{"formula": "CsCrCl3", "sg": "P63/mmc", "xc": "CHGNet 0.3.0 (machine-learned potential)", "volume [Å3/atom]": 29.1, "experimental value": "CsCrCl3 (P63mc): volume 28.38 Å³/atom (diffraction)"}
{"formula": "magnesium chromium nickel oxide (MgCrNiO₄)", "sg": "#59", "xc": "PBE+U", "volume [Å3/atom]": 10.6}
{"formula": "barium strontium ruthenium oxide (BaSrRu₂O₆)", "sg": "#44", "case": "ε_biax = -0.5% in the (001) plane", "xc": "SevenNet-0 (machine-learned potential)", "volume [Å3/atom]": 13.0}
{"formula": "Al₂O₃ (aluminium oxide)", "sg": "#58", "xc": "PBE", "volume [Å3/atom]": 13.8, "experimental value": "Al2O3 (R-3c): volume 8.50 Å³/atom (diffraction)"}
{"formula": "Al₆N₅P", "sg": "#156", "xc": "PBEsol", "volume [Å3/atom]": 11.7}
{"formula": "cadmium zinc oxide (CdZn₂O₃)", "sg": "#36", "case": "ε_biax = +1% in the (001) plane", "xc": "PBE", "volume [Å3/atom]": 13.9}
{"formula": "anti-rutile dititanium nitride", "case": "ε_biax = -2.4% in the (001) plane", "xc": "LDA", "volume [Å3/atom]": 11.4, "experimental value": "unstrained Ti2N (P42/mnm): volume 12.37 Å³/atom (diffraction)"}
{"formula": "Cr₂PBr₂I", "sg": "#25", "case": "FM ordering", "xc": "rev-vdW-DF2", "volume [Å3/atom]": 24.4}
{"formula": "W6C5", "sg": "C2/m", "xc": "PET-OMat-S (machine-learned potential)", "volume [Å3/atom]": 11.0}
{"formula": "spinel Y₂CdS₄", "case": "under 1.5 GPa pressure", "xc": "r2SCAN+D3(BJ)-ATM", "volume [Å3/atom]": 24.6}
{"formula": "BaSrHf2O6", "sg": "Imm2", "xc": "PET-OMAD-S (machine-learned potential)", "volume [Å3/atom]": 13.9}
{"formula": "AlGaN2", "sg": "P3m1", "xc": "MACE-MPA-0 (machine-learned potential)", "volume [Å3/atom]": 11.2}
{"formula": "intermetallic Fe₄Co₃Pt", "sg": "#65", "case": "-2% uniaxial deformation along [010]", "xc": "MACE-MPA-0 (machine-learned potential)", "volume [Å3/atom]": 12.3}
{"formula": "zirconium titanium vanadium nitride (Zr₂Ti₂VN₅)", "sg": "#166", "case": "ε_biax = -0.8% in the (0001) plane", "xc": "PBEsol", "volume [Å3/atom]": 10.0}
{"formula": "Hg₃SeTe₂", "sg": "#156", "xc": "PBE+D3(BJ)", "volume [Å3/atom]": 33.3}
{"formula": "intermetallic IrAgCuAl₉", "sg": "#99", "case": "ε_biax = +0.75% in the (001) plane", "xc": "PBEsol", "volume [Å3/atom]": 15.3}
{"formula": "magnesium cobalt oxide (MgCo₃O₄)", "sg": "#8", "xc": "rigid-ion Morse (force field)", "volume [Å3/atom]": 12.0}
{"formula": "cesium gold oxide (CsAuO)", "sg": "#63", "xc": "PBEsol", "volume [Å3/atom]": 29.7, "experimental value": "CsAuO (I4/mmm): volume 26.54 Å³/atom (diffraction)"}
{"formula": "zirconium tin oxide (ZrSnO₄)", "sg": "#5", "case": "ε_biax = +1% in the (001) plane", "xc": "PBEsol", "volume [Å3/atom]": 25.6}
{"formula": "silver yttrium oxide (AgYO₂)", "sg": "#194", "xc": "PET-OMAD-S (machine-learned potential)", "volume [Å3/atom]": 16.1}
{"formula": "WTaSeTe3", "sg": "Pm", "xc": "optB88-vdW", "volume [Å3/atom]": 26.2}
{"formula": "intermetallic RuCo", "sg": "#221", "xc": "PBEsol", "volume [Å3/atom]": 12.0}
{"formula": "CsKBrI", "sg": "P4mm", "case": "+1% biaxial strain in the (100) plane", "xc": "PET-OMAD-S (machine-learned potential)", "volume [Å3/atom]": 46.7}
{"formula": "Ga₆N₅P", "sg": "#156", "xc": "PET-OMat-S (machine-learned potential)", "volume [Å3/atom]": 13.0}
{"formula": "InTe (indium(II) telluride)", "sg": "#160", "case": "under 1.5 GPa pressure", "xc": "PET-MAD-S 1.6+D3(BJ) (machine-learned potential)", "volume [Å3/atom]": 33.5, "experimental value": "InTe (Fm-3m) at ambient pressure: volume 29.22 Å³/atom (diffraction)"}
{"formula": "In2GeSiO7", "sg": "C2/m", "case": "C2/m order with 100% unlike pairs", "xc": "MACE-MPA-0 (machine-learned potential)", "volume [Å3/atom]": 12.9}
{"formula": "potassium lanthanum oxide (KLaO₂)", "sg": "#166", "xc": "SevenNet-0+D3(BJ) (machine-learned potential)", "volume [Å3/atom]": 18.4, "experimental value": "volume 18.49 Å³/atom (diffraction)"}
{"formula": "Pb2CGe", "sg": "R3m", "xc": "PET-MAD-S 1.6 (machine-learned potential)", "volume [Å3/atom]": 25.3}
{"formula": "GeBi₂As₂I₂", "sg": "#166", "xc": "vdW-DF-cx", "volume [Å3/atom]": 30.2}
{"formula": "zinc-blende mercury oxide", "xc": "r²SCAN", "volume [Å3/atom]": 18.0, "experimental value": "HgO (Imm2): volume 16.13 Å³/atom (diffraction)"}
{"formula": "MgZnSnSiO₆", "sg": "#146", "xc": "rigid-ion Morse (force field)", "volume [Å3/atom]": 10.2}
{"formula": "indium silver selenide (InAg₃Se₂)", "sg": "#47", "xc": "PET-OMAD-S (machine-learned potential)", "volume [Å3/atom]": 25.1}